DFT results

Q: What does SCAN give for GeBiSbS4 (R3m)?
A: The calculated electronic band gap is 0.27 eV.

Q: What does r2SCAN+rVV10 give for NbN (Fm-3m)?
A: The calculated electronic band gap is 0.00 eV.
As measured, it has a band gap of 0 eV (δ, cubic, a metal, no gap).

Q: What does r2SCAN+rVV10 give for V (Im-3m) (under 20 GPa)?
A: The calculated electronic band gap is 0.00 eV.
Measurements on V (Im-3m) at ambient pressure find a band gap of 0 eV (a metal, no gap).

Task: estimate the GLLB-SC result for ordered Hf0.5Zr0.5O2 (P-4m2).
Answer: calculated electronic band gap 7.40 eV

Q: What does HSE06@PBE give for ordered Sr0.5Ca0.5H2 (Pmn21) (at the lattice parameters of BaCaH4)?
A: The calculated electronic band gap is 4.07 eV.

Task: estimate the DFT (r2SCAN) result for Sr2Nb2O7 (Cmc21).
Answer: calculated electronic band gap 3.17 eV
When it is measured, the band gap is 3.9 eV (layered perovskite).

Task: estimate the PBEsol0 result for Al2AsSb (R3m) (+0.75% biaxial strain in the (0001) plane).
Answer: calculated electronic band gap 1.76 eV

Task: estimate the GW (G0W0 from PBE) result for SiGe (P3m1) (remark: doubtful: the k-points may have missed a band edge, or a crossing of bands).
Answer: calculated electronic band gap 0.78 eV
In experiments on Si0.5Ge0.5 (alloy, amorphous), the optical gap is 1.43 eV (film, hydrogenated a-Si,Ge:H, about 50 at.% Ge, magnetron sputtered, Tauc plot).

Q: What does HSE06@PBE give for Ga6AlAs6Sb (Cm) (under biaxial strain of +0.8% in the (001) plane)?
A: The calculated electronic band gap is 0.96 eV.

Task: estimate the PW91 result for 4H-SiC (under biaxial strain of +0.75% in the (0001) plane).
Answer: calculated electronic band gap 2.28 eV
As measured, unstrained SiC (4H, P63mc) has a band gap of 3.26 eV (300 K).

Task: estimate the DFT (r2SCAN) result for InAlPSb (P-4m2) (-3% uniaxial strain along [100], other dimensions held).
Answer: calculated electronic band gap 0.35 eV

Task: estimate the PBE0 result for Ag2HfMoF12 (Cmmm) (remark: doubtful: the step to a band edge, which was taken from another method's bands, may not hold here).
Answer: calculated electronic band gap 1.43 eV

Task: estimate the PBE0 result for Cu2InGaO4 (P-3m1).
Answer: calculated electronic band gap 2.37 eV

Task: estimate the DFT (PBE) result for Ga3P2N (Cc).
Answer: calculated electronic band gap 1.19 eV

Task: estimate the DFT (LDA) result for Ti7NiSi8 (Cm) (under 8 GPa).
Answer: calculated electronic band gap 0.00 eV

Task: estimate the HSE06@PBE result for ilmenite CdSnO3 (R-3) (under biaxial strain of -1% in the (0001) plane).
Answer: calculated electronic band gap 2.78 eV
As measured, unstrained CdSnO3 (ilmenite, R-3) has a band gap of 3.07 eV.

Q: What does HSE03 give for K2NiF4-type Ca2GeO4 (I4/mmm) (at 15 GPa)?
A: The calculated electronic band gap is 5.78 eV.

Task: estimate the DFT (PBEsol) result for BaTeF6 (Fdd2) (uniaxially strained by -1% along [010]).
Answer: calculated electronic band gap 5.04 eV

Task: estimate the LAK result for Pt6CoNiSi8 (Cm).
Answer: calculated electronic band gap 0.00 eV

Q: What does rev-vdW-DF2 give for ZrMo3S8 (Pmm2) (+2.4% biaxial strain in the (010) plane)?
A: The calculated electronic band gap is 0.00 eV.

Q: What does GW (G0W0 from PBEsol) give for LiGaO2 (P4/mmm) (uniaxially strained by +1.6% along [001])?
A: The calculated electronic band gap is 3.19 eV.
When unstrained LiGaO2 (Pna21) is measured, the band gap is 5.2 eV.

Q: What does r2SCAN0 give for Ge6SiO8 (P63mc) (on the lattice of Sn6SiO8)?
A: The calculated electronic band gap is 4.95 eV.

Q: What does HSE06@PBE give for 3R-MoSSe?
A: The calculated electronic band gap is 1.11 eV.
Measurements on MoSSe (P3m1) find a band gap of 1.96 eV (film, 1 layer, 13 K, scanning tunnelling spectroscopy).

Task: estimate the DFT (PBEsol) result for smithsonite (ZnCO3).
Answer: calculated electronic band gap 3.65 eV